At the DFT-PBEsol level, RuMo [P-6m2] shows a θ_D from elastic constants of 463.1 K. According to revPBE+D3(BJ), cubic Ca₄SO₃ [#221] has a θ_D from elastic constants of 589.8 K. According to DFT-PBEsol, rhombohedral AgCuAl₂ [#160] has a θ_D from elastic constants of 352.0 K. At the DFT-PBEsol level, hexagonal nickel antimonide shows a θ_D from elastic constants of 326.4 K. In the lab, Sc (P63/mmc) shows a Debye temperature of 360 K (calorimetric, low-temperature limit). According to DFT-PBE, hcp Sc [P63/mmc] has a θ_D from elastic constants of 359.9 K. According to DFT-PBEsol, D022 niobium trialuminide has a θ_D from elastic constants of 642.3 K. At the DFT-PBEsol level, Ag2CuIn [P-6m2] shows a θ_D from elastic constants of 220.5 K. According to DFT-PBEsol, AgCuTi [P3m1] has a θ_D from elastic constants of 261.6 K. At the DFT-PBEsol level, tetragonal TiMo₃ [#123] shows a θ_D from elastic constants of 399.9 K. At the DFT-PBEsol level, tetragonal Ca₂ZnN₂ [#139] shows a θ_D from elastic constants of 478.6 K. At the DFT-PBEsol level, TiAl2 [Cmcm] shows a θ_D from elastic constants of 564.1 K. At the DFT-PBEsol level, rhombohedral VWCS [#160] shows a θ_D from elastic constants of 442.2 K. According to DFT-PBEsol, ScAlP2 [P-4m2] has a θ_D from elastic constants of 244.0 K. At the DFT-PBEsol level, TaVC [P3m1] shows a θ_D from elastic constants of 489.1 K. At the DFT-PBEsol level, trigonal HfTiCN [#156] shows a θ_D from elastic constants of 595.4 K. At the DFT-PBEsol level, NbTiN2 [P-6m2] shows a θ_D from elastic constants of 759.8 K. According to DFT-PBEsol, D022 TaNi₃ [#139] has a θ_D from elastic constants of 421.4 K. According to DFT-PBEsol, SrSi [Cmcm] has a θ_D from elastic constants of 334.1 K. Experiment gives unstrained InN (wurtzite, P63mc) a Debye temperature of 660 K (calorimetric, calorimetry). At the DFT-PBEsol level, wurtzite InN [P63mc] (-2.4% biaxial strain in the (0001) plane) shows a θ_D from elastic constants of 367.6 K. At the DFT-PBEsol level, tetragonal TiAgAl₂ [#123] shows a θ_D from elastic constants of 454.6 K. At the DFT-PBEsol level, NiCu2Zn [P4/mmm] shows a θ_D from elastic constants of 417.2 K. At the DFT-PBEsol level, tetragonal TaCoCuAl [#99] shows a θ_D from elastic constants of 405.5 K. According to DFT-PBEsol, tetragonal RuCuNb₂ [#123] has a θ_D from elastic constants of 321.5 K. At the vdW-DF-C09 level, hexagonal lanthanum scandate [#187] shows a θ_D from elastic constants of 368.2 K. According to DFT-r2SCAN, tetragonal WIr₂Al [#123] has a θ_D from elastic constants of 438.9 K. Experimentally, Cu (Fm-3m) has a Debye temperature of 310 K (fcc, X-ray diffraction). According to DFT (LDA), cubic copper [#225] has a θ_D from elastic constants of 406.7 K. At the DFT-PBEsol level, trigonal HfTaC₂ [#164] shows a θ_D from elastic constants of 512.8 K. At the DFT-PBEsol level, orthorhombic NbTi₃N₄ [#65] shows a θ_D from elastic constants of 861.2 K. Experimentally, unstrained ZrAl3 (I4/mmm) has a Debye temperature of 577 K (single crystal, 295 K, from elastic constants, ultrasonic velocities). According to DFT-r2SCAN, cubic zirconium trialuminide [#221] (lattice parameters set to ZrIr₃ values) has a θ_D from elastic constants of 622.3 K. According to DFT-PBEsol, matlockite-type PbFI has a θ_D from elastic constants of 141.9 K. Measurements on PbTiO3 (P4mm) find a Debye temperature of 337 K (polycrystal, calorimetric, specific heat). According to DFT-PBEsol, tetragonal PTO [#99] has a θ_D from elastic constants of 347.5 K. At the DFT-PBEsol level, WN [P63/mmc] shows a θ_D from elastic constants of 416.8 K.